Relaxed structures from a DFT study of Bi on Se's site in CdSe (P63mc)

They can include metastable forms and reference structures, such as a clean host or a free molecule. Learned potentials proposed many of the starting structures, and made any amorphous part.

A periodic cell (BiCd24Se23, charge +5), relaxed in DD-RSH-CAM with forces of up to 0.16 eV/Å left:
48
Lattice="8.6326 0 -7.0431 -4.3163 7.476 -7.0431 4.3163 7.476 7.0431" pbc="T T T"
Cd 1.707 8.43 -10.492
Cd 4.281 4.971 -10.382
Se 2.466 8.492 -8.025
Se 4.336 4.891 -7.791
Se 6.574 8.575 -7.784
Cd 0.462 9.665 -7.112
Cd 4.456 9.931 -7.079
Cd 6.343 13.605 -6.952
Cd 2.198 6.085 -6.89
Cd 8.512 10.106 -6.91
Cd 6.407 6.11 -6.817
Se 4.267 10.022 -4.467
Se -0.091 10.062 -4.484
Se 4.306 2.549 -4.419
Se -2.249 6.182 -4.362
Se 6.467 13.59 -4.363
Se 2.077 6.258 -4.255
Se 8.43 9.999 -4.319
Se 6.286 6.22 -4.212
Cd 10.525 8.701 -3.651
Cd -0.079 4.971 -3.584
Cd 2.222 8.77 -3.563
Cd 4.152 4.932 -3.362
Cd 6.288 8.748 -3.423
Cd 4.333 12.397 -3.385
Cd 0.006 12.552 -3.374
Cd 8.544 5.603 -3.22
Cd -1.62 8.366 -3.23
Cd -0.226 2.259 -1.309
Se 10.528 8.514 -1.003
Se 2.08 9.1 -0.951
Se 2.229 1.316 -0.801
Se 0.019 4.898 -0.766
Se 8.469 4.936 -0.775
Se 6.303 8.617 -0.779
Se -0.094 12.539 -0.81
Se 4.298 12.518 -0.753
Se 4.046 4.844 -0.612
Cd 1.968 6.722 -0.212
Cd 8.489 9.875 -0.043
Cd 4.316 10.049 0.108
Cd 2.095 13.674 0.052
Cd 6.388 6.21 0.234
Bi 2.075 3.667 0.848
Se 2.1 6.121 2.491
Se 6.487 6.209 2.822
Se 4.222 9.881 2.837
Cd 6.534 8.723 3.448

A periodic cell (BiCd24Se23, charge +4, net moment 1 μB), relaxed in DD-RSH-CAM:
48
Lattice="8.6326 0 -7.0431 -4.3163 7.476 -7.0431 4.3163 7.476 7.0431" pbc="T T T"
Cd 1.724 8.44 -10.459
Cd 4.3 4.959 -10.403
Se 2.268 8.568 -7.943
Se 4.317 4.967 -7.806
Se 6.494 8.66 -7.834
Cd 0.283 9.974 -7.203
Cd 4.333 9.918 -7.063
Cd -2.172 6.195 -6.976
Cd 6.458 6.168 -6.956
Cd 8.545 10.044 -6.967
Cd 6.45 13.6 -6.971
Cd 2.141 6.12 -6.907
Se -0.103 10.069 -4.485
Se 4.326 2.584 -4.389
Se 4.211 10.012 -4.439
Se 8.456 10.009 -4.366
Se 6.491 13.609 -4.366
Se -2.189 6.144 -4.34
Se 2.12 6.223 -4.274
Se 6.408 6.314 -4.349
Cd 10.504 8.63 -3.674
Cd 2.219 1.285 -3.574
Cd -0.01 4.946 -3.521
Cd 2.184 8.718 -3.501
Cd 4.325 5.04 -3.422
Cd 6.303 8.801 -3.437
Cd 4.323 12.419 -3.421
Cd 0.061 12.555 -3.409
Cd -1.708 8.404 -3.276
Cd 8.548 5.545 -3.217
Cd -0.265 2.253 -1.319
Se 10.491 8.504 -1.015
Se 2.071 8.868 -0.877
Se 8.567 4.945 -0.757
Se 4.336 5.01 -0.799
Se 6.368 8.723 -0.8
Se -0.01 12.497 -0.828
Se 4.293 12.462 -0.785
Se 2.155 1.308 -0.722
Se 0.02 4.841 -0.719
Cd 2.194 6.406 -0.218
Cd 8.534 9.96 -0.004
Cd 6.463 6.281 0.135
Cd 4.265 9.989 0.077
Bi 1.688 3.374 1.276
Se 2.131 6.06 2.518
Se 6.516 6.264 2.764
Se 4.207 9.861 2.826

A periodic cell (BiCd24Se23, charge +3), relaxed in DD-RSH-CAM with forces of up to 0.26 eV/Å left:
48
Lattice="8.6326 0 -7.0431 -4.3163 7.476 -7.0431 4.3163 7.476 7.0431" pbc="T T T"
Cd 1.756 8.434 -10.478
Cd 6.09 8.66 -10.488
Se 2.309 8.597 -7.967
Se 4.271 4.965 -7.863
Se 6.461 8.68 -7.928
Cd 6.416 6.195 -7.052
Cd 0.384 10.068 -7.15
Cd 2.102 6.146 -6.962
Cd 4.38 9.906 -6.966
Cd 8.562 9.992 -7.045
Cd 6.446 13.598 -7.004
Cd -2.213 6.185 -6.933
Se -0.017 10.059 -4.491
Se 4.34 2.58 -4.378
Se 6.438 6.302 -4.408
Se 8.47 9.932 -4.415
Se 4.147 9.979 -4.359
Se 6.489 13.587 -4.383
Se -2.23 6.214 -4.318
Se 2.13 6.183 -4.328
Cd 10.549 8.618 -3.617
Cd 2.202 1.339 -3.53
Cd -0.056 5.056 -3.458
Cd 0.115 12.522 -3.453
Cd 4.351 5.058 -3.444
Cd 2.112 8.619 -3.422
Cd 6.296 8.775 -3.449
Cd 4.315 12.419 -3.415
Cd 8.642 12.359 -3.437
Cd 8.553 5.485 -3.232
Cd -0.167 2.311 -1.227
Se 10.573 8.553 -0.954
Se -0.015 12.468 -0.855
Se -0.038 4.889 -0.763
Se 8.552 4.931 -0.751
Se 4.355 5.056 -0.828
Se 6.4 8.746 -0.806
Se 2.107 8.762 -0.808
Se 4.252 12.442 -0.777
Se 2.225 1.289 -0.672
Cd 2.14 6.268 -0.107
Cd 8.569 9.977 0.007
Cd 6.47 6.306 0.137
Cd 4.274 9.969 0.112
Bi 1.84 3.167 1.477
Se 2.153 6.072 2.595
Se 6.543 6.322 2.767
Se 4.206 9.936 2.858

A periodic cell (BiCd24Se23, charge +2, net moment 3 μB), relaxed in DD-RSH-CAM:
48
Lattice="8.6326 0 -7.0431 -4.3163 7.476 -7.0431 4.3163 7.476 7.0431" pbc="T T T"
Cd 4.323 4.95 -10.516
Cd 1.757 8.489 -10.405
Se 4.3 4.977 -7.897
Se 2.152 8.696 -7.866
Se 6.476 8.726 -7.87
Cd 2.145 6.185 -7.003
Cd 6.435 6.215 -7.046
Cd 4.305 9.962 -7.034
Cd 8.651 9.973 -6.999
Cd 6.486 13.679 -7.043
Se 4.295 2.536 -4.426
Bi 8.636 2.483 -4.436
Se -2.177 6.19 -4.418
Se 2.156 6.248 -4.375
Se 6.428 6.251 -4.411
Se 0.051 10.018 -4.409
Se 4.316 9.978 -4.415
Se 8.622 9.956 -4.372
Se 6.494 13.654 -4.408
Cd 0.017 4.976 -3.558
Cd 4.293 5.005 -3.481
Cd 2.196 8.73 -3.505
Cd 6.449 8.752 -3.506
Cd 4.311 12.435 -3.501
Cd 0.048 12.482 -3.462
Cd 8.647 5.472 -3.369
Cd -1.731 8.493 -3.358
Se 2.209 1.209 -0.886
Se -0.009 5.04 -0.889
Se 4.319 4.98 -0.863
Se 2.144 8.734 -0.873
Se 6.452 8.702 -0.874
Se 10.729 8.681 -0.896
Se 4.323 12.441 -0.869
Se 8.616 4.982 -0.839
Se -0.005 12.446 -0.848
Cd -0.009 2.484 -0.557
Cd 4.319 2.515 0
Cd 6.445 6.237 0.03
Cd 2.181 6.25 -0.044
Cd 4.308 9.954 0.003
Cd 8.586 9.964 -0.032
Cd 2.165 13.662 -0.025
Se 2.23 6.227 2.609
Se 6.499 6.228 2.66
Se 4.322 9.962 2.66
Cd 2.156 8.726 3.479
Cd 6.474 8.71 3.492

A periodic cell (BiCd24Se23, charge +1, net moment 2 μB), relaxed in DD-RSH-CAM:
48
Lattice="8.6326 0 -7.0431 -4.3163 7.476 -7.0431 4.3163 7.476 7.0431" pbc="T T T"
Cd 4.324 4.979 -10.539
Cd 1.843 8.602 -10.389
Se 6.467 8.714 -7.956
Se 4.313 4.993 -7.909
Se 2.17 8.711 -7.829
Cd 2.151 6.189 -7.004
Cd 6.461 6.227 -7.034
Cd 4.341 9.998 -7.046
Cd 8.619 9.967 -7.048
Cd 6.489 13.725 -7.02
Bi 8.66 2.533 -4.425
Se 4.305 2.56 -4.436
Se -2.114 6.104 -4.428
Se 2.143 6.243 -4.369
Se 6.413 6.331 -4.404
Se 0.046 10.014 -4.389
Se 4.313 9.994 -4.412
Se 8.618 9.985 -4.407
Se 6.494 13.718 -4.38
Cd 0.049 4.923 -3.492
Cd 4.314 5.037 -3.498
Cd -1.873 8.502 -3.514
Cd 2.193 8.731 -3.504
Cd 6.46 8.795 -3.492
Cd 4.315 12.461 -3.528
Cd 8.53 5.203 -3.377
Se 2.287 1.171 -0.957
Se 4.301 4.989 -0.867
Se 2.139 8.713 -0.866
Se 6.466 8.722 -0.858
Se 10.762 8.703 -0.924
Se 4.338 12.437 -0.89
Se -0.015 12.462 -0.851
Se -0.008 4.952 -0.834
Se 8.619 5.032 -0.776
Cd 0.079 2.367 -0.365
Cd 4.326 2.523 0.024
Cd 2.149 6.227 0.008
Cd 6.429 6.244 0.034
Cd 4.301 9.959 -0.007
Cd 8.628 9.975 -0.042
Cd 2.177 13.654 -0.028
Se 4.319 9.935 2.644
Se 2.125 6.212 2.651
Se 6.464 6.212 2.663
Cd 6.493 8.708 3.44
Cd 2.134 8.714 3.462
Cd 4.29 5.026 3.563

A periodic cell (BiCd24Se23, net moment 1 μB), relaxed in DD-RSH-CAM:
48
Lattice="8.6326 0 -7.0431 -4.3163 7.476 -7.0431 4.3163 7.476 7.0431" pbc="T T T"
Cd 4.346 4.992 -10.557
Cd 6.546 8.511 -10.432
Cd 2.004 8.618 -10.33
Se 4.325 4.982 -7.917
Se 6.503 8.687 -7.815
Se 2.132 8.718 -7.747
Cd 4.346 9.988 -7.053
Cd 2.167 6.181 -7.007
Cd 6.484 6.184 -6.987
Cd -0.068 9.971 -6.973
Bi 8.672 2.502 -4.454
Se -2.117 6.127 -4.462
Se 4.381 2.506 -4.43
Se 2.189 6.227 -4.377
Se 6.402 6.322 -4.363
Se 4.293 9.995 -4.401
Se 8.633 9.989 -4.397
Se 6.493 13.713 -4.376
Se -0.053 9.951 -4.337
Cd 0.041 4.94 -3.586
Cd 4.325 4.974 -3.481
Cd 2.148 8.73 -3.533
Cd 6.458 8.799 -3.509
Cd 4.317 12.467 -3.533
Cd 8.533 5.129 -3.427
Se 2.208 1.228 -0.989
Se -0.014 5.029 -0.963
Se 10.785 8.709 -0.967
Se 2.161 8.722 -0.886
Se 6.486 8.721 -0.867
Se -0.013 12.466 -0.875
Se 4.325 12.463 -0.89
Se 4.301 4.968 -0.845
Se 8.639 5.027 -0.792
Cd 0.03 2.501 -0.212
Cd 2.155 13.723 -0.057
Cd 2.128 6.226 -0.02
Cd 6.448 6.231 0.019
Cd 10.812 6.274 0.017
Cd 0.026 9.983 0.008
Cd 4.32 9.97 -0.037
Cd 8.668 9.954 -0.044
Se 2.122 6.214 2.626
Se 4.342 9.931 2.602
Se 6.457 6.207 2.654
Cd 2.159 8.71 3.444
Cd 6.525 8.719 3.423
Cd 4.278 4.99 3.527

A periodic cell (BiCd24Se23, charge -1), relaxed in DD-RSH-CAM:
48
Lattice="8.6326 0 -7.0431 -4.3163 7.476 -7.0431 4.3163 7.476 7.0431" pbc="T T T"
Cd 4.339 5.031 -10.551
Cd 2.086 8.688 -10.508
Se 4.326 4.979 -7.905
Se 2.094 8.694 -7.843
Se 6.506 8.679 -7.829
Cd 4.3 9.953 -7.125
Cd 2.154 6.202 -7.033
Cd 6.494 6.188 -6.977
Cd -0.057 9.943 -6.985
Cd 8.64 9.976 -7.028
Cd 6.479 13.73 -6.98
Se 4.263 2.485 -4.423
Bi 8.646 2.5 -4.399
Se -2.121 6.197 -4.425
Se 2.216 6.219 -4.394
Se 0.078 9.957 -4.353
Se 4.328 9.962 -4.449
Se 8.63 10.017 -4.389
Se 6.466 6.28 -4.346
Se 6.439 13.653 -4.349
Cd 0.037 4.998 -3.583
Cd 4.357 4.946 -3.505
Cd 8.672 5.082 -3.451
Cd 2.222 8.708 -3.521
Cd 6.473 8.763 -3.529
Cd 4.287 12.416 -3.526
Cd -2.071 8.676 -3.446
Se 2.168 1.226 -0.953
Se -0.014 5.016 -0.962
Se 4.3 4.955 -0.859
Se 2.156 8.711 -0.875
Se 6.463 8.715 -0.879
Se 10.75 8.69 -0.949
Se 4.301 12.448 -0.876
Se -0.022 12.463 -0.869
Se 8.631 5.023 -0.791
Cd -0.019 2.494 -0.113
Cd 2.129 6.203 -0.013
Cd 6.444 6.224 0.015
Cd 4.309 9.959 -0.011
Cd 8.642 9.951 -0.014
Cd 2.141 13.722 -0.017
Se 2.194 6.299 2.62
Se 4.324 9.981 2.621
Se 6.453 6.203 2.654
Cd 4.282 4.975 3.525
Cd 6.462 8.701 3.471
Cd 2.157 8.766 3.476

A periodic cell (BiCd24Se23, net moment 1 μB), relaxed in DD-RSH-CAM:
48
Lattice="8.6326 0 -7.0431 -4.3163 7.476 -7.0431 4.3163 7.476 7.0431" pbc="T T T"
Cd 4.385 5.008 -10.54
Cd 1.928 8.617 -10.407
Se 4.333 4.986 -7.905
Se 2.142 8.724 -7.82
Se 6.519 8.674 -7.815
Cd 4.357 9.974 -7.079
Cd 2.166 6.198 -7.028
Cd 6.503 6.175 -6.981
Cd -0.048 9.96 -6.987
Cd 6.502 13.731 -7.018
Se 4.319 2.527 -4.443
Bi 8.692 2.52 -4.433
Se -2.096 6.16 -4.449
Se 2.199 6.239 -4.393
Se 6.434 6.32 -4.355
Se -0.004 9.953 -4.355
Se 4.301 9.998 -4.421
Se 8.635 10.008 -4.393
Se 6.513 13.703 -4.372
Cd 0.056 4.96 -3.575
Cd 4.341 4.997 -3.487
Cd 2.177 8.73 -3.519
Cd 6.459 8.805 -3.521
Cd 4.322 12.463 -3.536
Cd 8.564 5.142 -3.378
Cd -2.067 8.566 -3.399
Se 10.734 8.676 -0.987
Se 2.178 1.239 -0.945
Se -0.01 4.99 -0.947
Se 4.303 4.963 -0.852
Se 2.161 8.709 -0.874
Se 6.46 8.72 -0.878
Se -0.006 12.461 -0.875
Se 4.323 12.467 -0.893
Se 8.627 5.029 -0.755
Cd -0.055 2.455 -0.185
Cd 8.638 9.952 -0.057
Cd 2.126 6.206 -0.019
Cd 6.43 6.24 0.03
Cd 0.027 9.979 0.015
Cd 4.31 9.975 -0.026
Cd 2.155 13.722 -0.044
Se 2.138 6.207 2.625
Se 4.335 9.947 2.611
Se 6.464 6.221 2.666
Cd 2.155 8.71 3.424
Cd 4.294 4.979 3.525
Cd 6.492 8.718 3.47

A periodic cell (BiCd24Se23, charge +2, net moment 1 μB), relaxed in DD-RSH-CAM:
48
Lattice="8.6326 0 -7.0431 -4.3163 7.476 -7.0431 4.3163 7.476 7.0431" pbc="T T T"
Cd 4.323 4.959 -10.501
Cd 1.821 8.534 -10.441
Cd 6.169 8.545 -10.332
Se 4.262 5.004 -7.879
Se 2.182 8.695 -7.889
Se 6.413 8.645 -7.776
Cd 2.103 6.205 -6.985
Cd 8.547 9.982 -7.02
Cd 6.467 13.661 -7.036
Cd 6.412 6.146 -6.929
Cd 4.302 9.943 -6.933
Se 4.374 2.602 -4.445
Se -2.189 6.199 -4.388
Se 8.461 9.993 -4.386
Se -0.201 10.077 -4.407
Se 6.502 13.678 -4.394
Se 6.552 6.188 -4.305
Se 2.148 6.271 -4.35
Se 4.197 9.95 -4.315
Cd 10.601 8.779 -3.566
Cd -0.005 5.075 -3.487
Cd 4.332 5.064 -3.464
Cd 2.079 8.704 -3.405
Cd 6.361 8.688 -3.447
Cd 4.368 12.42 -3.439
Cd 8.735 5.073 -3.346
Cd -0.025 2.345 -1.153
Se 2.276 1.143 -1
Se 10.653 8.65 -0.905
Se -0.026 12.447 -0.878
Se -0.06 4.947 -0.808
Se 8.61 4.933 -0.776
Se 4.292 5.003 -0.848
Se 2.078 8.743 -0.795
Se 6.388 8.723 -0.802
Se 4.29 12.424 -0.802
Cd 4.368 2.513 -0.06
Cd 2.128 6.231 -0.023
Cd 6.452 6.227 0.004
Cd 8.557 9.994 -0.044
Cd 2.119 13.661 0.012
Cd 4.248 9.959 0.109
Bi 1.486 3.128 1.798
Se 6.575 6.209 2.633
Se 2.215 6.317 2.633
Se 4.287 9.98 2.818
Cd 6.576 8.71 3.361
Cd 4.395 5.13 3.55

A periodic cell (BiCd24Se23, net moment 1 μB), relaxed in HSE06:
48
Lattice="8.6326 0 -7.0431 -4.3163 7.476 -7.0431 4.3163 7.476 7.0431" pbc="T T T"
Cd 4.367 5.061 -10.555
Se 4.316 4.967 -7.918
Se 2.131 8.715 -7.807
Se 6.514 8.657 -7.839
Cd 4.354 9.932 -7.066
Cd 2.148 6.175 -7.045
Cd 6.495 6.154 -7.019
Cd -0.067 9.946 -6.966
Cd 6.493 13.731 -6.97
Se 4.26 2.566 -4.474
Bi 8.692 2.531 -4.444
Se -2.101 6.22 -4.435
Se 2.178 6.258 -4.405
Se 6.431 6.318 -4.38
Se 4.342 10.036 -4.408
Se 8.65 10.04 -4.388
Se 0.084 9.98 -4.344
Se 6.524 13.833 -4.338
Cd 0.034 4.964 -3.599
Cd 4.317 5.021 -3.501
Cd 2.243 8.735 -3.499
Cd 6.489 8.809 -3.536
Cd -0.012 12.472 -3.49
Cd 4.367 12.515 -3.536
Cd -2.022 8.67 -3.44
Cd 6.244 1.335 -3.347
Cd 8.523 5.146 -3.333
Se -0.017 4.962 -0.965
Se 10.741 8.654 -0.999
Se 2.182 1.211 -0.948
Se 4.292 4.942 -0.863
Se 2.155 8.682 -0.857
Se 6.461 8.681 -0.892
Se -0.028 12.447 -0.851
Se 4.307 12.437 -0.891
Se 8.629 5.003 -0.728
Cd -0.048 2.434 -0.187
Cd 8.639 9.924 -0.09
Cd 2.113 6.174 -0.019
Cd 6.418 6.206 0.037
Cd 4.317 9.942 -0.031
Cd 0.013 9.955 0.023
Cd 2.141 13.696 -0.025
Se 2.112 6.16 2.63
Se 4.317 9.94 2.607
Se 6.468 6.225 2.67
Cd 2.146 8.678 3.411
Cd 6.483 8.721 3.468

A periodic cell (BiCd24Se23, net moment 1 μB), relaxed in DD-RSH-CAM:
48
Lattice="8.6326 0 -7.0431 -4.3163 7.476 -7.0431 4.3163 7.476 7.0431" pbc="T T T"
Cd 4.364 5.066 -10.554
Se 4.315 4.967 -7.917
Se 2.119 8.712 -7.801
Se 6.516 8.656 -7.828
Cd 4.344 9.923 -7.069
Cd 2.146 6.174 -7.044
Cd 6.494 6.151 -7.017
Cd -0.074 9.946 -6.959
Cd 6.495 13.733 -6.957
Bi 8.694 2.51 -4.454
Se 4.246 2.561 -4.481
Se -2.107 6.232 -4.432
Se 2.181 6.256 -4.404
Se 6.433 6.303 -4.377
Se 4.346 10.032 -4.41
Se 8.648 10.044 -4.384
Se 0.1 9.983 -4.339
Se 6.519 13.847 -4.325
Cd 0.027 4.972 -3.609
Cd 4.315 5.008 -3.502
Cd 2.253 8.729 -3.498
Cd 6.49 8.798 -3.542
Cd -0.01 12.473 -3.485
Cd 4.365 12.51 -3.535
Cd -2.004 8.685 -3.427
Cd 6.25 1.364 -3.345
Cd 8.53 5.156 -3.321
Se 2.184 1.211 -0.958
Se -0.018 4.968 -0.972
Se 10.741 8.649 -1.003
Se 4.294 4.938 -0.863
Se 2.155 8.682 -0.855
Se 6.461 8.678 -0.896
Se 4.302 12.438 -0.89
Se -0.03 12.45 -0.846
Se 8.632 4.996 -0.723
Cd -0.042 2.441 -0.207
Cd 8.641 9.924 -0.091
Cd 2.116 6.173 -0.028
Cd 6.419 6.206 0.035
Cd 4.32 9.942 -0.034
Cd 0.016 9.959 0.026
Cd 2.14 13.702 -0.023
Se 2.111 6.15 2.625
Se 4.311 9.944 2.606
Se 6.468 6.221 2.668
Cd 2.143 8.676 3.406
Cd 6.473 8.718 3.46
